DFT results

formula  space group  case  functional  remark  computed band gap [eV]  measured
KTmMo2O8  Pbcn  -  HSE06  4f levels left out  5.14  -
TaRuOsIn  F-43m  -  HSE06  -  0.32  -
Ni2In-type Cs2Pt  P63/mmc  -  G0W0 with spin-orbit coupling  -  1.23  -
La2YTa3O12  C2/c  -  HSE06  -  5.70  -
NaBiNb4O4F16  C2  -  r2SCANh  -  5.51  -
Ag3TaS4  I-42m  -  HSE06  -  2.00  -
rutile RuO2  -  -  HSE06  -  0.60  band gap = 0 eV (a metal, no gap)
Au4Be3  I4/mmm  -  r²SCAN  -  0.00  -
Cu2ZnGe5P8  C2  -  HSE06  -  0.56  -
BaMg2Bi2  P-3m1  -  DD-r2SCANH with spin-orbit coupling  -  0.80  -
In2W3O12  Pm  -  HSE06  -  5.77  -
wurtzite BeTe  -  start: HSE06  G₀W₀@HSE06 with spin-orbit coupling  -  3.21  BeTe (F-43m): band gap = 2.8 eV (indirect)
MgGa2SiP4  I-42m  -  HSE06  -  2.18  -
CsRu(CN)3  R3m  -  DD-r2SCANH with spin-orbit coupling  -  4.72  -
LiB  Pmma  -  PBEsol  -  0.00  -
Yb2OsH6  Fm-3m  -  r²SCAN  -  0.16  -
KSi2As3  C2/c  -  HSE06  -  1.50  -
GaGeSbO6  P4_2nm  -  r²SCAN  -  2.11  -
SrLa2Nb2WO12  C2/c  -  HSE06  -  5.14  -
SiSF8  R3  -  HSE06  -  7.15  -
MgGa6Al5Nb3O24  Cm  -  HSE06  -  2.01  -
HfS2  P6_3/mmc  -  r2SCAN+D4  -  0.55  HfS2 (CdI2-type layered hexagonal, P-3m1): band gap = 2.01 eV (single crystal, 300 K, optical absorption)
RaNiO3  P6_3/mmc  -  HSE06  -  3.31  -
YScTe2Se2  P-1  -  HSE06  -  0.65  -
Na4Ba3SrTi4Ta4O24  Cm  -  DD-r2SCANH with spin-orbit coupling  -  4.15  -
BaPd4Sb4  Cmcm  -  r²SCAN  -  0.00  -
ZnTi3O7  R3  -  r2SCANh  -  4.18  -
MgZnGe  P4/nmm  -  r²SCAN  -  0.00  -
NdY2Ta3O12  C2/c  -  HSE06  4f levels left out  5.73  -
V7SbO20  P1  -  HSE06  -  2.75  -
ZnBe4(CN2)5  I-4  -  r2SCANh  -  4.87  -
ZnGa2Te4  I-42m  -  HSE06  -  1.30  ZnGa2Te4 (defect chalcopyrite (uncertain)): band gap = 1.35 eV (298 K)